Computed values

MnB₄ (manganese boride) (No. 71) ((100) in-plane biaxial strain of -2.4%) was studied in PET-OMat-S (machine-learned potential), where its volume per atom equals 7.0 A^3/atom. Experimentally, unstrained MnB4 (C2/m) has a volume of 7.33 Å³/atom (diffraction).
intermetallic V₅CrFe₄ (No. 123) was studied in rVV10 (remark: doubtful), where its volume per atom equals 12.1 A^3/atom.
Within PET-OMat-S (machine-learned potential), ordered In₀.₇₅Ga₀.₂₅Sb (No. 121) is found to have a volume per atom of 34.8 A^3/atom.
Within PBEsol, intermetallic W₂Mo₂Ni (No. 1) ((001) in-plane biaxial strain of -1.5%) (remark: doubtful: it relaxed to a cell whose proportions differ from the given one's by over 8%) is found to have a volume per atom of 14.5 A^3/atom.
intermetallic MgPd₂Ag (No. 225) was studied in r2SCAN+D3(BJ), where its volume per atom equals 15.5 A^3/atom.
Within EAM (force field), Co2Cu (P2/m) is found to have a volume per atom of 11.3 A^3/atom.
AgCd2GaSe4 (Cm) was studied in r2SCAN, where its volume per atom equals 27.0 A^3/atom.
MgSn₄S₅ (magnesium tin sulfide) (No. 87) was studied in r2SCAN, where its volume per atom equals 24.0 A^3/atom.
Within r2SCAN, ordered ZnS₀.₆₂₅Se₀.₂₅Te₀.₁₂₅ (No. 156) ((0001) in-plane biaxial strain of +0.75%) is found to have a volume per atom of 21.6 A^3/atom.
Within PBEsol, CaCd₂P₂ (calcium cadmium phosphide) (No. 164) is found to have a volume per atom of 21.7 A^3/atom. Experiment gives CaCd2P2 (P-3m1) a volume of 22.28 Å³/atom (diffraction).
Within PET-MAD-S 1.6 (machine-learned potential), K₃BBi₂ (No. 15) is found to have a volume per atom of 38.8 A^3/atom.
Within LDA, intermetallic MnPtAu₂ (No. 123) (remark: not the ground state) is found to have a volume per atom of 15.3 A^3/atom.
Within SevenNet-l3i5 (machine-learned potential), Hf2MnPt9 (P4/mmm) is found to have a volume per atom of 16.2 A^3/atom.
Within MACE-MPA-0 (machine-learned potential), ordered In₀.₅Ga₀.₅Bi (No. 38) is found to have a volume per atom of 35.7 A^3/atom.
Within PET-OMat-S (machine-learned potential), FeNbF₆ (iron niobium fluoride) (No. 225) (at 1.5 GPa) is found to have a volume per atom of 16.8 A^3/atom. Experiment gives FeNbF6 (R-3) at ambient pressure a volume of 14.85 Å³/atom (diffraction).
Within rVV10, Kr (No. 194) (at 8 GPa) is found to have a volume per atom of 28.4 A^3/atom.
Within PBEsol, Sc5Co4Pd (P4/mmm) is found to have a volume per atom of 15.0 A^3/atom.
MgCuZn2O4 (I-42m) (at 4 GPa) was studied in PBEsol, where its volume per atom equals 11.4 A^3/atom.
BaIrIn2 (Cmcm) (+0.5% biaxial strain in the (001) plane) was studied in PBEsol, where its volume per atom equals 25.2 A^3/atom. In experiments on unstrained BaIrIn2 (Cmcm), the volume is 25.71 Å³/atom (diffraction).
body-centered cubic Ag (at 5 GPa) was studied in AM05, where its volume per atom equals 16.3 A^3/atom. Experimentally, Ag (Fm-3m) at ambient pressure has a volume of 17.06 Å³/atom (diffraction).
Within PET-MAD-S 1.6 (machine-learned potential), MgCu₂WN₄ (magnesium copper tungsten nitride) (No. 121) ([100] axis strained uniaxially by +1.5%) is found to have a volume per atom of 11.8 A^3/atom.
Within HSE06, BaSr₂S₃ (barium strontium sulfide) (No. 15) is found to have a volume per atom of 29.3 A^3/atom.
intermetallic Sr₆AgIn (No. 139) was studied in PBEsol, where its volume per atom equals 41.0 A^3/atom.
Within HSE06, Ta₂AuNiCu₂In₂ (No. 115) is found to have a volume per atom of 15.9 A^3/atom.